Computed values

AlInS₃ (Cmc2₁)
functional: r²SCAN+rVV10
pressure coefficient of the band gap dE_g/dP: 4.2 meV/GPa
computed derivative of the band gap with respect to ln V: -0.14 eV
computed rate of change of the minimum vertical gap with the natural logarithm of volume: 0.22 eV
B: 33.4 GPa

F₆SiZn (P-31c)
functional: r2SCAN meta-GGA
pressure coefficient of the band gap dE_g/dP: 43.2 meV/GPa
computed derivative of the band gap with respect to ln V: -2.16 eV
computed rate of change of the minimum vertical gap with the natural logarithm of volume: -2.52 eV
B: 50.0 GPa

La₃SbSe₆ (Cmc2₁)
functional: r²SCAN+rVV10
pressure coefficient of the band gap dE_g/dP: -83.3 meV/GPa
computed derivative of the band gap with respect to ln V: 3.92 eV
B: 47.1 GPa

AgF₄Na₂ (P2₁/c)
functional: r2SCAN meta-GGA
pressure coefficient of the band gap dE_g/dP: 2.6 meV/GPa
computed derivative of the band gap with respect to ln V: -0.11 eV
computed rate of change of the minimum vertical gap with the natural logarithm of volume: -0.18 eV
relative change in magnetic moment per unit volumetric strain, (dM/M)/(dV/V): 0.07
B: 44.1 GPa

CrO₄V (P2₁)
functional: r²SCAN+U
pressure coefficient of the band gap dE_g/dP: -39.8 meV/GPa
computed derivative of the band gap with respect to ln V: 6.94 eV
computed rate of change of the minimum vertical gap with the natural logarithm of volume: 7.23 eV
relative change in magnetic moment per unit volumetric strain, (dM/M)/(dV/V): -0.04
B: 174 GPa
experiment: CrO4V (orthorhombic CrO4V-type (phase III), Cmcm): bulk modulus = 63 GPa (300 K, high-pressure powder XRD); CrO4V (phase II): pressure slope of the gap = 1.9 meV/GPa (optical absorption)

AlLa₂P₃ (C2/c)
functional: r2SCAN meta-GGA
pressure coefficient of the band gap dE_g/dP: -7.6 meV/GPa
computed derivative of the band gap with respect to ln V: 0.52 eV
computed rate of change of the minimum vertical gap with the natural logarithm of volume: 1.40 eV
B: 68.9 GPa

AsBiCa₄O (I4mm)
functional: r2SCAN meta-GGA
pressure coefficient of the band gap dE_g/dP: -26.4 meV/GPa
computed derivative of the band gap with respect to ln V: 1.34 eV
computed rate of change of the minimum vertical gap with the natural logarithm of volume: 0.94 eV
B: 50.9 GPa

Cu2B2Se3S (C2)
functional: r2SCAN meta-GGA
pressure coefficient of the band gap dE_g/dP: -19.5 meV/GPa
computed derivative of the band gap with respect to ln V: 2.01 eV
computed rate of change of the minimum vertical gap with the natural logarithm of volume: 2.01 eV
B: 103 GPa

Ba₅Bi₂Sn (Pnma)
functional: r²SCAN+rVV10
pressure coefficient of the band gap dE_g/dP: -12.5 meV/GPa
computed derivative of the band gap with respect to ln V: 0.27 eV
computed rate of change of the minimum vertical gap with the natural logarithm of volume: 0.08 eV
B: 21.6 GPa

Cu3O2(BO3) (P21/c)
functional: r2SCAN meta-GGA
pressure coefficient of the band gap dE_g/dP: -33.9 meV/GPa
computed derivative of the band gap with respect to ln V: 1.73 eV
computed rate of change of the minimum vertical gap with the natural logarithm of volume: 2.42 eV
relative change in magnetic moment per unit volumetric strain, (dM/M)/(dV/V): -0.45
B: 50.9 GPa

Ag₂FO₃P (C2/c)
functional: r2SCAN meta-GGA
pressure coefficient of the band gap dE_g/dP: -36.1 meV/GPa
computed derivative of the band gap with respect to ln V: 1.95 eV
computed rate of change of the minimum vertical gap with the natural logarithm of volume: 2.10 eV
B: 54.1 GPa

Br₄LiTl (I-4)
functional: r²SCAN+rVV10
pressure coefficient of the band gap dE_g/dP: -199 meV/GPa
computed derivative of the band gap with respect to ln V: 2.32 eV
computed rate of change of the minimum vertical gap with the natural logarithm of volume: 2.32 eV
B: 11.7 GPa

GaN₅O₁₄ (C2)
functional: r²SCAN+rVV10
pressure coefficient of the band gap dE_g/dP: 112 meV/GPa
computed derivative of the band gap with respect to ln V: -2.23 eV
computed rate of change of the minimum vertical gap with the natural logarithm of volume: -2.25 eV
B: 19.9 GPa

AcGaF6 (R-3m)
functional: r2SCAN meta-GGA
pressure coefficient of the band gap dE_g/dP: 57.2 meV/GPa
computed derivative of the band gap with respect to ln V: -6.32 eV
computed rate of change of the minimum vertical gap with the natural logarithm of volume: -6.32 eV
B: 111 GPa

Br₃FrV (P6₃/mmc)
functional: r²SCAN+U+rVV10
pressure coefficient of the band gap dE_g/dP: -25.4 meV/GPa
computed derivative of the band gap with respect to ln V: 0.49 eV
computed rate of change of the minimum vertical gap with the natural logarithm of volume: 0.49 eV
relative change in magnetic moment per unit volumetric strain, (dM/M)/(dV/V): 0.07
B: 19.2 GPa

F₅FeRb₂ (Pnma)
functional: r²SCAN+U
pressure coefficient of the band gap dE_g/dP: -7.9 meV/GPa
computed derivative of the band gap with respect to ln V: 0.29 eV
computed rate of change of the minimum vertical gap with the natural logarithm of volume: 0.33 eV
relative change in magnetic moment per unit volumetric strain, (dM/M)/(dV/V): 0.01
B: 36.4 GPa

C₇H₁₆F₃NO₃S (P-1)
functional: r²SCAN+rVV10
pressure coefficient of the band gap dE_g/dP: 292 meV/GPa
computed derivative of the band gap with respect to ln V: -2.91 eV
computed rate of change of the minimum vertical gap with the natural logarithm of volume: -2.99 eV
B: 10.0 GPa

CaIn₂O₄ (Cmcm)
functional: r2SCAN meta-GGA
pressure coefficient of the band gap dE_g/dP: 34.3 meV/GPa
computed derivative of the band gap with respect to ln V: -5.28 eV
computed rate of change of the minimum vertical gap with the natural logarithm of volume: -5.80 eV
B: 154 GPa

AsBiIr (P2₁/c)
functional: r2SCAN meta-GGA
pressure coefficient of the band gap dE_g/dP: 14.7 meV/GPa
computed derivative of the band gap with respect to ln V: -1.91 eV
computed rate of change of the minimum vertical gap with the natural logarithm of volume: -2.03 eV
B: 130 GPa

F₆MgO₂V₂ (P1)
functional: r²SCAN+U
pressure coefficient of the band gap dE_g/dP: -52.8 meV/GPa
computed derivative of the band gap with respect to ln V: 1.91 eV
computed rate of change of the minimum vertical gap with the natural logarithm of volume: 1.90 eV
relative change in magnetic moment per unit volumetric strain, (dM/M)/(dV/V): 0.09
B: 36.3 GPa

C12H16Br2CuN4O2 (P-1)
functional: r²SCAN+rVV10
pressure coefficient of the band gap dE_g/dP: -67.1 meV/GPa
computed derivative of the band gap with respect to ln V: 0.83 eV
computed rate of change of the minimum vertical gap with the natural logarithm of volume: 0.74 eV
B: 12.4 GPa

Ba₅O₁₃P₃ (P6₃/m)
functional: r2SCAN meta-GGA
pressure coefficient of the band gap dE_g/dP: -17.4 meV/GPa
computed derivative of the band gap with respect to ln V: 1.20 eV
computed rate of change of the minimum vertical gap with the natural logarithm of volume: 1.48 eV
relative change in magnetic moment per unit volumetric strain, (dM/M)/(dV/V): 0.06
B: 68.6 GPa

FeSbS (P21/c)
functional: r2SCAN meta-GGA
pressure coefficient of the band gap dE_g/dP: 9.1 meV/GPa
computed derivative of the band gap with respect to ln V: -1.17 eV
computed rate of change of the minimum vertical gap with the natural logarithm of volume: -1.19 eV
B: 128 GPa

MgS₄Sb₂ (C2/m)
functional: r²SCAN+rVV10
pressure coefficient of the band gap dE_g/dP: -145 meV/GPa
computed derivative of the band gap with respect to ln V: 3.52 eV
computed rate of change of the minimum vertical gap with the natural logarithm of volume: 1.29 eV
B: 24.3 GPa

AsO₅Sb (C2/c)
functional: r2SCAN meta-GGA
pressure coefficient of the band gap dE_g/dP: 79.4 meV/GPa
computed derivative of the band gap with respect to ln V: -6.37 eV
computed rate of change of the minimum vertical gap with the natural logarithm of volume: -6.37 eV
B: 80.2 GPa

Gd₃Lu₅O₁₂ (P1)
functional: r2SCAN meta-GGA
pressure coefficient of the band gap dE_g/dP: 8.8 meV/GPa
computed derivative of the band gap with respect to ln V: -1.36 eV
computed rate of change of the minimum vertical gap with the natural logarithm of volume: -1.53 eV
relative change in magnetic moment per unit volumetric strain, (dM/M)/(dV/V): 0.02
B: 154 GPa

AgAlSeTe (I2₁2₁2₁)
functional: r²SCAN+rVV10
pressure coefficient of the band gap dE_g/dP: 37.1 meV/GPa
computed derivative of the band gap with respect to ln V: -1.99 eV
computed rate of change of the minimum vertical gap with the natural logarithm of volume: -1.99 eV
B: 53.5 GPa

FH₃KO₃P (P2₁/c)
functional: r2SCAN meta-GGA
pressure coefficient of the band gap dE_g/dP: 244 meV/GPa
computed derivative of the band gap with respect to ln V: -3.67 eV
computed rate of change of the minimum vertical gap with the natural logarithm of volume: -3.76 eV
B: 15.0 GPa

CaPd3Ti4O12 (Im-3)
functional: r2SCAN meta-GGA
pressure coefficient of the band gap dE_g/dP: 6.4 meV/GPa
computed derivative of the band gap with respect to ln V: -1.48 eV
computed rate of change of the minimum vertical gap with the natural logarithm of volume: -1.48 eV
B: 232 GPa

NiO₆RhRu (P-31c)
functional: r²SCAN+U
pressure coefficient of the band gap dE_g/dP: -7.6 meV/GPa
computed derivative of the band gap with respect to ln V: 1.10 eV
computed rate of change of the minimum vertical gap with the natural logarithm of volume: 1.08 eV
relative change in magnetic moment per unit volumetric strain, (dM/M)/(dV/V): 0.65
B: 145 GPa

Cl₉Cs₃Mo₂ (P6₃/mmc)
functional: r²SCAN+U+rVV10
pressure coefficient of the band gap dE_g/dP: -55.9 meV/GPa
computed derivative of the band gap with respect to ln V: 0.89 eV
computed rate of change of the minimum vertical gap with the natural logarithm of volume: 0.89 eV
relative change in magnetic moment per unit volumetric strain, (dM/M)/(dV/V): 0.07
B: 16.0 GPa

B₅LaO₉ (P2₁/c)
functional: r2SCAN meta-GGA
pressure coefficient of the band gap dE_g/dP: 72.0 meV/GPa
computed derivative of the band gap with respect to ln V: -6.77 eV
computed rate of change of the minimum vertical gap with the natural logarithm of volume: -7.01 eV
B: 94.1 GPa